First-principles data

Calculations on TiHf2Nb3C3 (R3) with MACE-MPA-0 (machine-learned potential) (remark: doubtful: the cell is unstable against strain in DFT) yield a shear modulus (VRH average) of 65.78 GPa, a Young's modulus (Voigt–Reuss–Hill average) of 171.8 GPa, a c11 of 303.6 GPa, a c12 of 99.00 GPa, a c13 of 65.31 GPa and a c33 of 269.4 GPa. Calculations on Sr2SeTe (R-3m) with r2SCAN yield a shear modulus (VRH average) of 25.71 GPa, a Young's modulus (Voigt–Reuss–Hill average) of 63.34 GPa, a c11 of 71.25 GPa, a c12 of 20.15 GPa and a c13 of 26.49 GPa. Calculations on Na3RbAg2Bi2 (Pm) with PBEsol yield a shear modulus (VRH average) of 9.25 GPa, a Young's modulus (Voigt–Reuss–Hill average) of 24.22 GPa, a Poisson's ratio (Voigt–Reuss–Hill average) of 0.310, a vL (polycrystal) of 2.479 km s⁻¹ and a vt (polycrystal) of 1.302 km s⁻¹. With rigid-ion Morse (force field), we obtain for TiSiO4 (titanium orthosilicate) (Cmmm) a shear modulus (VRH average) of 128.8 GPa, a Young's modulus (Voigt–Reuss–Hill average) of 332.9 GPa, a Poisson's ratio (Voigt–Reuss–Hill average) of 0.293, a vL (polycrystal) of 10.31 km s⁻¹, a vt (polycrystal) of 5.581 km s⁻¹ and a Debye temperature from elastic constants of 879.6 K. With MACE-MPA-0+D3(BJ) (machine-learned potential), we obtain for Cd2Mg5O7 (R3m) a shear modulus (VRH average) of 34.44 GPa, a Young's modulus (Voigt–Reuss–Hill average) of 93.19 GPa, a c11 of 162.9 GPa, a c12 of 73.63 GPa, a c13 of 68.35 GPa and a c33 of 209.0 GPa. Calculations on Ca3Pd6Sn2Pb (C2/m) with MACE-MPA-0 (machine-learned potential) yield a shear modulus (VRH average) of 23.61 GPa, a Young's modulus (Voigt–Reuss–Hill average) of 57.44 GPa, a Γ-point frequency of the computational cell's topmost phonon branch of 207.6 cm-1, an alloy formation enthalpy from the R-3m parent compounds CaPd2Sn and CaPd2Pb of 6.032 meV/atom, a Poisson's ratio (Voigt–Reuss–Hill average) of 0.216 and a vL (polycrystal) of 2.892 km s⁻¹. With GAM, we obtain for Cs4AuBr3 (Cmmm) a shear modulus (VRH average) of 5.23 GPa, a Young's modulus (Voigt–Reuss–Hill average) of 13.52 GPa, a Poisson's ratio (Voigt–Reuss–Hill average) of 0.293, a vL (polycrystal) of 2.141 km s⁻¹ and a vt (polycrystal) of 1.158 km s⁻¹. Calculations on Ba3Sc4O9 (R-3) with MACE-MPA-0 (machine-learned potential) yield a shear modulus (VRH average) of 62.26 GPa, a Young's modulus (Voigt–Reuss–Hill average) of 159.3 GPa, a Poisson's ratio (Voigt–Reuss–Hill average) of 0.279, a vL (polycrystal) of 6.285 km s⁻¹, a vt (polycrystal) of 3.480 km s⁻¹ and a Debye temperature from elastic constants of 469.5 K. Calculations on Cu2InGaO4 (C2/m) with PBEsol yield a shear modulus (VRH average) of 47.28 GPa, a Young's modulus (Voigt–Reuss–Hill average) of 128.2 GPa, a Poisson's ratio (Voigt–Reuss–Hill average) of 0.356, a vL (polycrystal) of 5.776 km s⁻¹ and a vt (polycrystal) of 2.732 km s⁻¹. Calculations on Ga5B3P8 (R3m) with PET-MAD-S 1.6 (machine-learned potential) yield a shear modulus (VRH average) of 70.36 GPa, a Young's modulus (Voigt–Reuss–Hill average) of 171.8 GPa, a c11 of 193.4 GPa, a c12 of 54.58 GPa, a c13 of 45.90 GPa and a c33 of 248.8 GPa. With PET-MAD-S 1.6 (machine-learned potential), we obtain for NaLiLaYTe4 (P2/m) a shear modulus (VRH average) of 17.11 GPa, a Young's modulus (Voigt–Reuss–Hill average) of 43.20 GPa, a Γ-point frequency of the computational cell's topmost phonon branch of 189.8 cm-1, a Poisson's ratio (Voigt–Reuss–Hill average) of 0.263, a vL (polycrystal) of 3.239 km s⁻¹ and a vt (polycrystal) of 1.838 km s⁻¹. With PET-MAD-S 1.6 (machine-learned potential), we obtain for AlVO4 (aluminum orthovanadate) (F-43m) a shear modulus (VRH average) of 22.99 GPa, a Young's modulus (Voigt–Reuss–Hill average) of 63.90 GPa, a c11 of 115.3 GPa, a c12 of 87.29 GPa, a c44 of 32.03 GPa and a Poisson's ratio (Voigt–Reuss–Hill average) of 0.390. Calculations on RbNaPtH2 (R3m) with LDA yield a shear modulus (VRH average) of 4.18 GPa, a Young's modulus (Voigt–Reuss–Hill average) of 11.40 GPa, a c11 of 27.32 GPa, a c12 of 17.79 GPa and a c13 of 10.58 GPa. With MACE-MPA-0 (machine-learned potential), we obtain for InGaSe2 (C2/c) a shear modulus (VRH average) of 9.63 GPa, a Young's modulus (Voigt–Reuss–Hill average) of 24.38 GPa, a Poisson's ratio (Voigt–Reuss–Hill average) of 0.266, a vL (polycrystal) of 2.451 km s⁻¹, a vt (polycrystal) of 1.384 km s⁻¹ and a Debye temperature from elastic constants of 150.4 K. With SevenNet-l3i5 (machine-learned potential), we obtain for In2AlGaSe4 (P1) a shear modulus (VRH average) of 11.02 GPa, a Young's modulus (Voigt–Reuss–Hill average) of 27.91 GPa, a Γ-point frequency of the computational cell's topmost phonon branch of 355.9 cm-1, an alloy formation enthalpy from the Cc parent compounds InAlSe2 and InGaSe2 of 1.380 meV/atom, a Poisson's ratio (Voigt–Reuss–Hill average) of 0.266 and a vL (polycrystal) of 2.701 km s⁻¹. With PET-OMat-S+D3(BJ) (machine-learned potential), we obtain for Na2GeMoN4 (I-4) a shear modulus (VRH average) of 41.97 GPa, a Young's modulus (Voigt–Reuss–Hill average) of 107.8 GPa, a c11 of 143.3 GPa, a c12 of 40.81 GPa, a c13 of 68.64 GPa and a c33 of 110.0 GPa. Calculations on CdAs2 (cadmium diarsenide) (I4122) (at 1.5 GPa) with PET-OMAD-S (machine-learned potential) yield a shear modulus (VRH average) of 18.68 GPa, a Young's modulus (Voigt–Reuss–Hill average) of 49.66 GPa, a c11 of 52.28 GPa, a c12 of 41.22 GPa, a c13 of 43.21 GPa and a c33 of 92.24 GPa. Calculations on Be2Zn3Se4Te (R3m) with SevenNet-0 (machine-learned potential) yield a shear modulus (VRH average) of 24.15 GPa, a Young's modulus (Voigt–Reuss–Hill average) of 64.30 GPa, a c11 of 98.14 GPa, a c12 of 48.11 GPa, a c13 of 41.69 GPa and a c33 of 111.5 GPa. With PET-OMAD-S (machine-learned potential), we obtain for Cu3Au-type VIr3 a shear modulus (VRH average) of 213.1 GPa, a Young's modulus (Voigt–Reuss–Hill average) of 524.2 GPa, a c11 of 528.6 GPa, a c12 of 220.6 GPa, a c44 of 264.9 GPa and a Poisson's ratio (Voigt–Reuss–Hill average) of 0.230. With PBEsol, we obtain for HgAs2 (P-3m1) a shear modulus (VRH average) of 17.20 GPa, a Young's modulus (Voigt–Reuss–Hill average) of 45.18 GPa, a c11 of 89.94 GPa, a c12 of 21.08 GPa, a c13 of 30.82 GPa and a c33 of 40.46 GPa. With PBEsol, we obtain for CsAcTeSe (R3m) a shear modulus (VRH average) of 14.15 GPa, a Young's modulus (Voigt–Reuss–Hill average) of 36.28 GPa, a c11 of 47.66 GPa, a c12 of 19.76 GPa and a c13 of 16.94 GPa. Calculations on beta-gallium(III) nitride with r2SCAN yield a shear modulus (VRH average) of 114.2 GPa, a Young's modulus (Voigt–Reuss–Hill average) of 287.0 GPa, a c11 of 285.9 GPa, a c12 of 152.1 GPa, a c44 of 163.3 GPa and a Poisson's ratio (Voigt–Reuss–Hill average) of 0.257. Experiment gives GaN (F-43m) a C11 of 285 GPa (4.7 K, picosecond acoustics). Experiment gives GaN (F-43m) a Young's modulus of 293 GPa (film, Berkovich nanoindentation), a C12 of 149 GPa (film, 515 nm, 295 K, surface Brillouin scattering) and a C44 of 157.7 GPa (film, 515 nm, 295 K, surface Brillouin scattering). Experiment gives GaN (P63mc) a shear modulus of 120 GPa (isotropic average) and a Poisson's ratio of 0.18 (single crystal, 298 K). With PET-MAD-S 1.6+D3(BJ) (machine-learned potential), we obtain for InGaSTe (P-3m1) a shear modulus (VRH average) of 16.76 GPa, a Young's modulus (Voigt–Reuss–Hill average) of 42.08 GPa, a c11 of 67.30 GPa, a c12 of 21.21 GPa, a c13 of 13.44 GPa and a c33 of 39.15 GPa. Calculations on Pd7Hg (Fm-3m) with PET-MAD-S 1.6 (machine-learned potential) yield a shear modulus (VRH average) of 42.52 GPa, a Young's modulus (Voigt–Reuss–Hill average) of 117.1 GPa, a c11 of 191.3 GPa, a c12 of 142.4 GPa, a c44 of 61.54 GPa and a Poisson's ratio (Voigt–Reuss–Hill average) of 0.377. With PET-OMAD-S+D3(BJ) (machine-learned potential), we obtain for MgZn4SSe4 (I-4m2) a shear modulus (VRH average) of 24.02 GPa, a Young's modulus (Voigt–Reuss–Hill average) of 64.21 GPa, a c11 of 107.7 GPa, a c12 of 33.26 GPa, a c13 of 55.09 GPa and a c33 of 87.50 GPa. Calculations on SnSiGe2 (P-4m2) with PBEsol yield a shear modulus (VRH average) of 39.67 GPa, a Young's modulus (Voigt–Reuss–Hill average) of 98.54 GPa, a c11 of 120.6 GPa, a c12 of 26.69 GPa, a c13 of 43.61 GPa and a c33 of 103.5 GPa. With MACE-MPA-0 (machine-learned potential), we obtain for La6N4TeS (C2/m) a shear modulus (VRH average) of 40.55 GPa, a Young's modulus (Voigt–Reuss–Hill average) of 105.2 GPa, a Poisson's ratio (Voigt–Reuss–Hill average) of 0.297, a vL (polycrystal) of 4.606 km s⁻¹, a vt (polycrystal) of 2.473 km s⁻¹ and a Debye temperature from elastic constants of 293.9 K. Calculations on MoWAu8 (Cmmm) with EAM (force field) yield a shear modulus (VRH average) of 28.65 GPa, a Young's modulus (Voigt–Reuss–Hill average) of 81.04 GPa, a Poisson's ratio (Voigt–Reuss–Hill average) of 0.414, a vL (polycrystal) of 3.302 km s⁻¹, a vt (polycrystal) of 1.264 km s⁻¹ and a Debye temperature from elastic constants of 165.4 K. Calculations on LuSc3O6 (R3) with MACE-MPA-0 (machine-learned potential) yield a shear modulus (VRH average) of 82.17 GPa, a Young's modulus (Voigt–Reuss–Hill average) of 211.2 GPa, a c11 of 296.7 GPa, a c12 of 135.9 GPa, a c13 of 97.70 GPa and a c33 of 235.6 GPa. With PET-OMat-S+D3(BJ) (machine-learned potential), we obtain for VSbO5 (P4/nmm) a shear modulus (VRH average) of 31.27 GPa, a Young's modulus (Voigt–Reuss–Hill average) of 79.03 GPa, a c11 of 176.6 GPa, a c12 of 79.53 GPa, a c13 of 41.70 GPa and a c33 of 33.17 GPa. With PBEsol, we obtain for MgGa2TeSe3 (P1) a shear modulus (VRH average) of 17.79 GPa, a Young's modulus (Voigt–Reuss–Hill average) of 45.37 GPa, a Γ-point frequency of the computational cell's topmost phonon branch of 276.9 cm-1, an alloy formation enthalpy from the I-4 parent compounds MgGa2Te4 and MgGa2Se4 of 7.785 meV/atom, a Poisson's ratio (Voigt–Reuss–Hill average) of 0.275 and a vL (polycrystal) of 3.490 km s⁻¹. Calculations on Zr3VN4 (Pmm2) with SevenNet-0 (machine-learned potential) yield a shear modulus (VRH average) of 86.30 GPa, a Young's modulus (Voigt–Reuss–Hill average) of 234.7 GPa, a Poisson's ratio (Voigt–Reuss–Hill average) of 0.359, a vL (polycrystal) of 7.577 km s⁻¹, a vt (polycrystal) of 3.548 km s⁻¹ and a Debye temperature from elastic constants of 526.5 K.